| Crystal | Space group | System | Method | Remark | Result | expt. |
|---|---|---|---|---|---|---|
| germanium monosulfide (GeS) | - | two-dimensional structure | DFT-LDA | - | EA 3.5 eV | - |
| monoclinic KO3Cl | P2_1/m, no. 11 | +2.25% shear, axes [100] and [010] | r²SCAN0 | - | calculated bandgap 8.2 eV | unstrained KO3Cl (P21/m): band gap 8.0 eV (reflection and photoemission yield spectra) |
| LiCuS | F-43m, no. 216 | P = 4 GPa | PBEsol+D3(BJ) | - | volume 13 A^3/atom | - |
| InAlO3 | P6_3/mmc, no. 194 | - | PBE+D3(BJ) | - | electron band mass 0.28 m₀ | - |
| FeSi-type RuSi | P213 | - | DFT (PBE) | - | calculated bandgap 0.2 eV | band gap 0.26 eV (electrical transport) |
| gallium telluride (GaTe) | - | two-dimensional structure, biaxially strained in plane by -1% | rSCAN | - | EA 3.7 eV | - |
| cadmium metasilicate (CdSiO3) | C2/c, no. 15 | P = 2 GPa | DFT (PBE) | - | volume 13 A^3/atom | CdSiO3 (P21/c) at ambient pressure: volume 12.62 Å³/atom (293 K, diffraction) |
| Cd7S4Se3 | R3m | - | PET-OMAD-S+D3(BJ) (machine-learned potential) | - | volume 25 A^3/atom | - |
| CoPdPt | I4mm, no. 107 | - | DFT (PBE) | - | crystal density 14.16 g/cc; average nearest-neighbor distance ⟨dNN⟩ 2.627 angstrom; a 2.724 angstrom; unit-cell edge length c 11.39 angstrom; mean distance between the platinum site and the 12 closest atoms 2.734 angstrom | - |
| Cd2ZnS2Se | P3m1, no. 156 | +3.6% uniaxial deformation along [11-20], cell otherwise fixed | revPBE+D3 | - | calculated minimum direct band gap 1.015 eV | - |
| germanium telluride (GeTe) | Fm-3m, no. 225 | using the MnTe cell parameters | DFT (PBEsol) | - | N(EF) 0.143 states/eV per atom; shear modulus (VRH average) 49.22 GPa; aggregate Young's modulus Y (VRH) 127.7 GPa; elastic tensor component C11 294.6 GPa; elastic tensor component C12 9.59 GPa; elastic tensor component C44 19.49 GPa | unstrained GeTe (R3m): shear modulus 23.4 GPa (ultrasonic pulse-echo time of flight), Young's modulus 50.9 GPa (resonant ultrasound spectroscopy at room temperature) |
| CsBiSeTe | Pmm2, no. 25 | - | PBE0 | - | calculated bandgap 1.0 eV | - |
| NaHgP | P4/nmm, no. 129 | - | DFT (PBEsol) | without LO-TO splitting | highest-frequency Γ mode without LO–TO splitting 264 cm⁻¹ | - |
| ScAlAs2 | I41/amd | - | DFT (PBEsol) | - | crystal density 4.787 g/cc; average nearest-neighbor distance ⟨dNN⟩ 2.592 angstrom; a 5.401 angstrom; unit-cell edge length c 10.55 angstrom; shortest interatomic distance involving Al 2.555 angstrom | - |
| Se | P3121 | -1.5% biaxial strain in the (0001) plane | PBEsol+D3(BJ) | - | strain energy 2.273 meV/atom; mean in-plane normal stress in the tension-positive convention -0.865 GPa | - |
| titanium dioxide (TiO2) | Fd-3m, no. 227 | - | LAK | doubtful | harmonic average of the effective mass of holes over crystal directions 1.378 m₀ | TiO2 (anatase, I41/amd): hole mass 0.8 m_e |
| RuPd2NiSi4 | Pm, no. 6 | -1.2% uniaxial strain parallel to [100] | DFT (PBE) | - | near-Fermi-level density of states (DOS, window half-width ≈ 0.2 eV) 0.287 states/eV per atom; strain energy 0.978 meV/atom; stress along the uniaxial loading direction (positive for tension) -1.909 GPa | - |
| trigonal tellurium | - | - | PBEsol+D3 | without LO-TO splitting | highest-frequency Γ mode without LO–TO splitting 123 cm⁻¹ | highest zone-centre phonon 142 cm⁻¹ (crystalline tellurium, Raman scattering) |
| MoCSi | I4mm, no. 107 | biaxially strained by +0.8% in the (001) plane | PET-OMat-S (machine-learned potential) | without LO-TO splitting | highest-frequency Γ mode without LO–TO splitting 452 cm⁻¹ | - |
| Ni9Al3C | P4/mmm, no. 123 | P = 3 GPa | DFT (PBE) | - | volume 11 A^3/atom | - |
| ordered Ca0.5Ba0.5O2 | P2_1/c, no. 14 | - | DFT (PBEsol) | - | electron band mass 0.84 m₀ | - |
| In4PNSb2 | Pmm2, no. 25 | - | PET-OMat-S (machine-learned potential) | - | E_form 0.1 eV per atom | - |
| mercury (Hg) | P6/mmm, no. 191 | - | DFT (PBE) | - | near-Fermi-level density of states (DOS, window half-width ≈ 0.2 eV) 0.146 states/eV per atom; mean Fermi speed 9.336 10⁵ m/s | - |
| double perovskite Ba2FeMoO6 | Fm-3m | - | DFT (PBEsol) | - | near-Fermi-level density of states (DOS, window half-width ≈ 0.2 eV) 0.206 states/eV per atom; degree of spin polarisation around EF -100 %; largest on-site spin moment 3.663 Bohr magnetons | ordered moment 4.1 μB (for Fe, give or take 0.1, at 10 K, by neutron diffraction, on a powder) |